| crystal | space group | system | theory | remark | computed electronic band gap [eV] | experiment |
|---|---|---|---|---|---|---|
| Co₇Ga₃ | C2/m | - | GGA-PBEsol | - | 0.00 | - |
| ZrTaV₂GeSi | Pm | - | optB88-vdW | - | 0.00 | - |
| CaYCo₂Si | Imm2 | - | HSE06 hybrid DFT | - | 0.00 | - |
| ordered Zn₀.₅Cd₀.₅Se₂ | P2₁/c | - | HSE06 hybrid DFT | - | 1.59 | - |
| Zr₃W₂ | I4/mmm | -0.8% uniaxial strain along [001] | HSE03 | - | 0.00 | - |
| bixbyite In2O3 | Ia-3 | +1.5% biaxial strain in the (111) plane, other dimensions held | HSE06 hybrid DFT | - | 2.38 | unstrained In2O3 (Ia-3): band gap = 2.72 eV (single crystal, indirect, optical absorption) |
| Ta₂MoO₈ | Cmm2 | - | HSE06@PBE | - | 2.95 | - |
| NbMo₂S₃Se₃ | P3m1 | - | LDA+SOC | - | 0.00 | - |
| NiSe₅SF₂ | P1 | - | evGW@r2SCAN | doubtful: the step to a band edge, which was taken from another method's bands, may not hold here | 2.16 | - |
| Hf₄Zr₂FeAs₂ | Amm2 | -3% uniaxial strain along [010], other dimensions held | HSE06 hybrid DFT | - | 0.00 | - |
| ruthenium monosilicide | P6₃/mmc | - | r2SCAN meta-GGA | - | 0.00 | RuSi (P213): band gap = 0.31 eV (activated resistivity) |
| platinum | - | -3.6% uniaxial strain along [001] | BLYP | - | 0.00 | unstrained Pt (Fm-3m): band gap = 0 eV (a metal, no gap) |
| K2BaIrO4 | I-4m2 | +2% biaxial strain in the (001) plane, other dimensions held | M06-SX | - | 3.02 | - |
| Ba₂Ca₂Zn₂AsPBi₂ | Cm | - | HSE06 hybrid DFT | - | 0.74 | - |
| AgAuS2 | C2/m | +2.25% biaxial strain in the (010) plane, other dimensions held | HSE06+D3(BJ) | doubtful | 0.54 | - |
| HfPt₂Se₄Te₂ | Cm | - | rev-vdW-DF2 | - | 0.00 | - |
| SnPbGe₂ | Pmc2₁ | - | rSCAN | - | 0.00 | - |
| PbNbO₃ | Pm3̄m | - | HSE06 hybrid DFT | - | 0.00 | - |
| Lu₂ScNbO₇ | Cmcm | - | HSE06 hybrid DFT | - | 4.25 | - |
| Pb₃S₂Te | P3̄m1 | P3m1 order with 33% unlike pairs | r2SCAN meta-GGA | - | 0.80 | - |
| Zr3C2 | P4/mbm | - | r2SCAN+SOC | - | 0.00 | - |
| Sr₄Bi₃SbO₁₄ | C2/m | on the lattice of Ca4Bi3SbO14 | HSE06 hybrid DFT | - | 1.99 | - |
| C₁₆H₁₁N₃ | P1̄ | at 1 GPa | HSE06+D3 | - | 2.47 | - |
| K₂CeAg₂S₄ | C2/m | -3% uniaxial strain along [001] | HSE06 hybrid DFT | doubtful: the pseudopotential, basis or grid may have caused an error | 1.36 | - |
| W₂CrSe₄Te₂ | P3m1 | at 4 GPa | HSE06 hybrid DFT | - | 1.15 | - |
| WNbSSe3 | C2/m | - | HSE06+D3(BJ) | - | 0.00 | - |
| Ba₄SnBr₁₀ | I4/m | - | HSE06 hybrid DFT | - | 4.42 | - |
| zinc-blende beryllium sulfide | F4̄3m | +2% biaxial strain in the (001) plane, other dimensions held | RS-DDH | - | 4.30 | unstrained BeS (F-43m): band gap = 5.5 eV |
| Sr₂PtI | P2₁/m | - | HSE06 hybrid DFT | - | 0.00 | - |
| RuPt₄NiGe₄ | Amm2 | - | GGA-PBEsol | - | 0.00 | - |
| La₂CoIn₈ | P4/mmm | - | HSE06 hybrid DFT | - | 0.00 | - |
| C₂₈H₂₆Si₂ | P1̄ | - | PBEsol+D3(BJ) | - | 1.04 | - |